Simulation summary

At the an estimate of Eu²⁺'s light (r2SCAN+U ΔSCF and a learned potential's force constants) level, CaCN2 (calcium cyanamide) (R-3m, no. 166) shows an estimated Stokes shift of the Eu²⁺ emission of 0.27 eV and an estimated FWHM of the Eu²⁺ emission band at room temperature of 229 meV.
At the DFT-r2SCAN level, HfO2: monoclinic HfO2 with 1 Cu, 1 F and 1 H added, and 1 O removed, in charge state +1, structure 7be963 shows a ΔE vs. initial structure of -2.37 eV.
According to vdW-DF3-opt2, elpasolite cesium silver bismuth chloride has an atomic volume of 30.9 Å^3/atom. Measurements on it find a volume of 31.43 Å³/atom (293 K, diffraction).
At the DFT-r2SCAN level, YLaSe3 (Pnma, no. 62) shows an atomic volume of 28.0 Å^3/atom.
At the r2SCAN+rVV10 level, ThPSe (P4/nmm, no. 129) shows an E_f of -1.65 eV atom⁻¹.
According to r2SCAN+rVV10, TaNa3Br2F6 (P-1, no. 2) has an atomic volume of 19.1 Å^3/atom.
At the DFT-r2SCAN level, NpAl3 (Pm-3m) shows an E_f of -0.35 eV atom⁻¹.
According to VASP (PBEsol), GaP containing 8×10¹⁶ carbon atoms/cm³ at a strain of +0.6% (remark: the next with an even envelope) has a splitting ΔE to the next level of 31.3 meV.
According to r2SCAN+rVV10, IrRuLa2 (I4/mmm, no. 139) has a magnetic moment of 0.00 μB/atom.
According to DFT-PBE, Ce3InN (Pm-3m) has a largest atomic magnetic moment of 0.65 μ_B, a saturation magnetization of 0.23 T, a spin polarization ratio at the Fermi energy (absolute value) of 25 % and a ferromagnetic stabilization energy relative to the lowest competing magnetic order of 25 meV per magnetic atom.
At the r2SCAN+rVV10 level, 1T-VCl2 (P-3m1) shows an atomic volume of 21.1 Å^3/atom.
At the r2SCAN+rVV10 level, antiperovskite InNi3N shows an E_f of -0.17 eV atom⁻¹.
At the r2SCAN+rVV10 level, the (0001) surface of Rb3Cu3Sb2 (R-3m) shows an E_vac − E_VBM (semilocal DFT) of 2.85 eV and a semi-local DFT electron affinity (EA) of 1.39 eV.
According to our DFT code (r2SCAN), Cu2O, doped with 10^17.5 cm⁻³ N, grown at 890 °C with anion share 1 has an acceptor energy level of 0.160 eV and a decimal logarithm of the compensation charge density in cm⁻³ of 16.17.
According to PBE+U, the Ag(100)/NiO/MnO heterostructure has a work function Φ of 2.98 eV, a ΔE_ordering of 40.0 meV, a stress in the film of -6.65 N/m and a W_sep of 0.479 J m-2.
According to our DFT code (r2SCAN), GaN–AlN alloy (26% AlN) doped with Mg to 10^15 cm⁻³, grown at 800 °C, anion share 1 and a hydrogen partial pressure of 10^0 bar, with a post-growth anneal at 800 °C (remark: hydrogen from H2 or its compound with the anion, whichever gives it the lower chemical potential) has an electronic chemical potential μe at room temperature of 0.299 eV and an acceptor energy level of 0.241 eV.
At the DFT-PBE level, the (110) surface plane of TcTa (Pm-3m, no. 221) shows a work function Φ of 4.61 eV.
At the DFT-PBEsol level, Ru/Co2/Re1/Ag1 at +1% strain shows an elastic energy of the magnetic layer and cap of 1.50 J m-2.
At the VASP (PBEsol) with Borisov's relation level, Cu with 0.072% Au, 120 nm grains and Σ5(100) twist boundaries shows an activation energy for host-metal diffusion in the solute-covered grain boundary of 1.04 eV, a solute concentration in the grain interior of 0.035 at%, an E_seg of -0.489 eV and a base-10 logarithm of the lifetime in hours of 3.17.
At the DFT-HSE06 level, KSnF3 (Pnma) shows a computed electronic band gap of 4.94 eV.
At the r2SCAN+rVV10 level, the (101) surface plane of MoCe2N3 (Immm, no. 71) shows a work function Φ of 2.54 eV.
According to r2SCAN+rVV10, Ca2P2S6 (P21/c, no. 14) has an E_f of -1.26 eV atom⁻¹.
According to PBEsol ΔSCF, SrMgP2O7 (P21) has a Stokes shift of the Ce³⁺ emission of 0.27 eV.
At the r2SCAN+rVV10 level, alpha-germanium telluride shows a magnetic moment of 0.00 μB/atom.
At the DFT-r2SCAN level, Sc2La2BaO7 (P42/mnm, no. 136) shows an atomic volume of 14.6 Å^3/atom.
According to our DFT code (LDA), the 1:1:1 Cl/F/H-terminated diamond (111) surface has an energy change upon grafting of 0.763 eV per site, an ionisation potential of 6.25 eV and an electron affinity (E_vac − EC) of 2.12 eV.
According to r2SCAN+rVV10, Pb3Ti7O20 (Cmmm) has an E_f of -2.64 eV atom⁻¹.
According to r2SCAN+rVV10, Th2IrN3 (Immm) (no spin) has an atomic volume of 14.8 Å^3/atom.
At the DFT-HSE06 level, ordered In0.5Al0.5O (I-42d, no. 122) shows an atomic volume of 15.0 Å^3/atom.
According to DFT-r2SCAN, Mg(IO3)2 (magnesium iodate) (P21, no. 4) has an energy gain upon hole self-trapping of 0.53 eV and a self-trapped hole (STH) level above Ev of 1.79 eV.
At the DFT-r2SCAN level, Cu2Ba4O7 (C2/m, no. 12) (remark: the magnetic order is undecided) shows a magnetic moment of 0.06 μB/atom.
At the DFT-r2SCAN level, the (110) surface of SrPtP (P21/c) shows a surface energy σ of 0.79 J m-2.